Simulation summary

Formula; Symmetry; Case; Functional; Remark; Result; experiment
Rb2MnI4; I4/mmm; -; TASK; not the ground state; largest atomic spin magnetic moment 4.588 μ_B; -
C6F4I2; No. 14; -; r²SCAN+D3(BJ)-ATM; -; theoretical band gap 3.25 eV; -
rock-salt CdO; -; +1.5% strain applied along the [001] axis; TPSS; -; theoretical band gap 0.00 eV; unstrained CdO (rock-salt, Fm-3m): band gap = 0.8 eV (298 K, indirect)
Nb2MoWSe10; No. 115; -; SCAN; -; theoretical band gap 0.00 eV; -
Mo2Co3Si4; No. 44; (001) biaxial strain, ε_∥ = +3.6%, ε_⊥ = 0; PBEsol; -; "electronic density of states near the Fermi level (within about 0.2 eV) 0.782 states/eV per atom; strain energy 46.45 meV/atom; mean in-plane normal stress in the tension-positive convention 14.24 GPa"; -
Rh5Ni3; No. 119; -; MACE-MPA-0 (machine-learned potential); -; V/N 13.2 Å^3/atom; -
KAuPSe3; No. 12; +2.4% strain along the [100] axis, no transverse cell relaxation; HSE06; -; "theoretical direct band gap 2.068 eV; strain energy 0.722 meV/atom; uniaxial stress σ (positive in tension) 0.376 GPa"; unstrained KAuPSe3 (C2/m): band gap = 1.93 eV (powder, 295 K, diffuse reflectance absorption edge)
SrCu2GeSe4; No. 154; -; PBEsol; -; theoretical direct band gap 0.495 eV; -
Ga6NP3As2; No. 6; -; MACE-MPA-0+D3(BJ) (machine-learned potential); -; "G_VRH 39.43 GPa; Young's modulus (Voigt–Reuss–Hill average) 102.2 GPa; Poisson's ratio from the Hill-averaged bulk and shear moduli 0.296; estimated Vickers hardness (empirical correlation) 5.955 GPa; polycrystalline P-wave velocity 5.303 km/s; polycrystalline shear wave velocity 2.857 km/s"; -
Ba2Lu2O5; No. 123; -; mBJ; -; average electron effective mass 0.79 m₀; -
TaSn2PtS8; No. 10; -; SCAN+rVV10; doubtful: the average over energy may be far from the value at the Fermi level itself, and can even change the other way; electronic density of states near the Fermi level (within about 0.4 eV) 0.234 states/eV per atom; -
Hf4VCN4; No. 107; -; HSE06; -; theoretical band gap 0.00 eV; -
Zr2PtPdGa2; P-6m2; -; rSCAN; -; electronic density of states near the Fermi level (within about 0.2 eV) 0.538 states/eV per atom; -
SiSn; No. 216; -; GFN1-xTB (tight binding); -; V/N 27.5 Å^3/atom; -
Pt5Zn3; No. 65; -; HSE06; doubtful: it includes the strain energy of another functional's geometry; formation energy per atom -0.58 eV/atom; -
AgMnS2; No. 194; -; WC; doubtful: it includes the strain energy of another functional's geometry; formation energy per atom -0.43 eV/atom; -